First-principles data

| Compound | Space group | System | Method | Remark | Result | lab value |
|---|---|---|---|---|---|---|
| Mo<sub>3</sub>WS<sub>6</sub>Se<sub>2</sub> | Pmm2, orthorhombic | - | r2SCAN+D3(BJ) | - | lattice parameter along the a axis 3.201 angstrom; b-axis lattice constant 12.55 angstrom; cell parameter along the c axis 5.542 angstrom | - |
| Pb<sub>3</sub>SnS<sub>2</sub>Se<sub>2</sub> | - | two-dimensional structure | HSE | doubtful: the step to a band edge, which was taken from another method's bands, may not hold here | theoretical energy gap 1.9 eV | - |
| wurtzite GaP | P6<sub>3</sub>mc, hexagonal | - | GGA-PBEsol | - | lattice parameter along the a axis 3.831 angstrom; cell parameter along the c axis 6.315 angstrom | GaP (P63mc): a = 3.842, c = 6.335 Å (nanostructure, synchrotron X-ray diffraction) |
| monoclinic ZrO<sub>2</sub> | P2<sub>1</sub>/c, monoclinic | neutral Zr vacancy, 24-atom cell | GGA-PBE | doubtful: the moment doesn't fit the electron count, so bands are partly filled on this k-mesh | theoretical largest spacing between adjacent energy levels near the Fermi level 3.172 eV; theoretical E<sub>LUMO</sub> − E<sub>HOMO</sub> 0.000 eV | undoped ZrO2 (P21/c): band gap 5.5 eV |
| BiAs | C2/m, monoclinic | (100) slab, 7.2 Å film | GGA-PBEsol | - | electronic DOS in a window of about ±0.2 eV centered on the Fermi energy 0.231 states/eV per atom | - |
| hexagonal diamond Si | P63/mmc | (11-20) surface, 3.8 Å film, hydrogen-capped | PBE0@PBE | - | theoretical energy gap 4.5 eV | bulk Si (4-layer polytype, P63/mmc): band gap 1.2 eV (optical transmission) |
| NaTiAsCl | R3m | - | PET-MAD-S 1.6 (machine-learned potential) | - | second-order elastic constant C<sub>44</sub> 17.03 GPa; Poisson's ratio (Voigt–Reuss–Hill average) 0.273; polycrystalline longitudinal elastic wave velocity v<sub>l</sub> 4.323 km s⁻¹; transverse acoustic velocity v<sub>T</sub> in polycrystalline form 2.415 km s⁻¹; elastic-constant Debye temperature T<sub>D</sub> 291.7 K | - |
| AlCu<sub>3</sub> | P4/mmm, tetragonal | - | WC | - | electronic DOS in a window of about ±0.4 eV centered on the Fermi energy 0.310 states/eV per atom | - |
| In2SeS | C2/m | - | PBE+D3(BJ) | - | direction-averaged hole mass m<sub>h</sub> (harmonic mean) 0.276 m0 | - |
| Ag3Cu3Sn2 | Pm | - | GGA-PBEsol | - | lattice parameter along the a axis 4.986 angstrom; b-axis lattice constant 4.520 angstrom; cell parameter along the c axis 5.703 angstrom; angle between the a and c axes of the conventional cell 91.09 deg | - |
| ZrNCl | R-3m, rhombohedral | two-dimensional structure, 1 layer | r²SCAN | - | ionization energy 6.9 eV | - |
| Sb4Se3Te3 | C2/m | - | GGA-PBEsol | - | shortest interatomic distance 2.789 angstrom | - |